Computed values

DFT (r2SCAN) run on Ag5Al2F12 [C2/m] finished: largest spin moment within a sphere = 0.46 μB
DFT (r2SCAN) run on Cm6OsO12 [R-3] finished: largest spin moment within a sphere = 6.21 μB
DFT (r2SCAN) run on Ta3VRu4 [Pmmm, no. 47] finished: largest spin moment within a sphere = 1.75 μB
DFT (r2SCAN) run on ScTiCr4 [I-4m2, no. 119] finished: largest spin moment within a sphere = 2.38 μB, mean spin splitting in the top 1 eV of filled states = 0.169 eV, mean spin splitting in the bottom 1 eV of empty states = 0.21 eV
DFT (r2SCAN) run on Y4C2Te [Cmcm] finished: largest spin moment within a sphere = 0.10 μB
r²SCAN+U run on BaCu(PO4)Cl [P212121, no. 19] finished: largest spin moment within a sphere = 0.72 μB, mean spin splitting in the top 1 eV of filled states = 0.008 eV, mean spin splitting in the bottom 1 eV of empty states = 0.003 eV, best other order less best altermagnet = 0.4 meV per magnetic atom
r²SCAN+rVV10 run on RuBrCl6 [C2/c, no. 15] finished: largest spin moment within a sphere = 1.57 μB, best other order less best altermagnet = -9.6 meV per magnetic atom
r²SCAN+U run on AgMn(PO4)2 [C2/m] finished: largest spin moment within a sphere = 2.60 μB
DFT (r2SCAN) run on NiRhIrPt [P4mm] finished: largest spin moment within a sphere = 0.67 μB
DFT (r2SCAN) run on Y6Sc2Al [P42/mnm, no. 136] finished: largest spin moment within a sphere = 0.54 μB, mean spin splitting in the top 1 eV of filled states = 0.026 eV, mean spin splitting in the bottom 1 eV of empty states = 0.023 eV, largest spin polarisation of a current = 13 %, best other order less best altermagnet = 11 meV per magnetic atom
r²SCAN+rVV10 run on KLiPaSe3 [Cmcm, no. 63] finished: largest spin moment within a sphere = 0.98 μB, best other order less best altermagnet = -1.9 meV per magnetic atom
DFT (r2SCAN) run on Sc2MnC3 [Pbam, no. 55] finished: largest spin moment within a sphere = 2.19 μB, best other order less best altermagnet = -46 meV per magnetic atom
DFT (r2SCAN) run on Fe3RhAl4 [P4/mmm, no. 123] finished: largest spin moment within a sphere = 2.24 μB
DFT (r2SCAN) run on FeCoAlSi [F-43m, no. 216] finished: largest spin moment within a sphere = 0.64 μB
r²SCAN+U run on Mn2SiO5 [Pnnm, no. 58] finished: largest spin moment within a sphere = 3.31 μB, best other order less best altermagnet = -6.1 meV per magnetic atom
DFT (r2SCAN) run on Y2Ag2NpS6 [C2/m, no. 12] finished: largest spin moment within a sphere = 2.94 μB
r²SCAN+rVV10 run on CsMnSb [P4/nmm, no. 129] finished: largest spin moment within a sphere = 4.28 μB; vs expt.: ordered moment = 4.31 μB (powder, for Mn, 10 K, neutron diffraction)
r²SCAN+U run on Sr3FeSbO7 [I4mm, no. 107] finished: largest spin moment within a sphere = 3.86 μB
DFT (r2SCAN) run on LaFeGa2 [Cmmm, no. 65] finished: largest spin moment within a sphere = 2.75 μB
DFT (r2SCAN) run on YTiSb [P4/nmm] finished: largest spin moment within a sphere = 0.91 μB
r²SCAN+U run on TlNiPdF5 [Imma] finished: largest spin moment within a sphere = 1.74 μB, mean spin splitting in the top 1 eV of filled states = 0.003 eV, mean spin splitting in the bottom 1 eV of empty states = 0.025 eV, best other order less best altermagnet = 0.8 meV per magnetic atom
r²SCAN+U run on BaSr2VF8 [P2/m, no. 10] finished: largest spin moment within a sphere = 2.31 μB
r²SCAN+U run on Na2AgMnCl5 [Cmc21, no. 36] finished: largest spin moment within a sphere = 4.43 μB, best other order less best altermagnet = -0.3 meV per magnetic atom
r²SCAN+U run on NaMnAsO4 [Pnma, no. 62] finished: largest spin moment within a sphere = 4.22 μB, best other order less best altermagnet = -2.3 meV per magnetic atom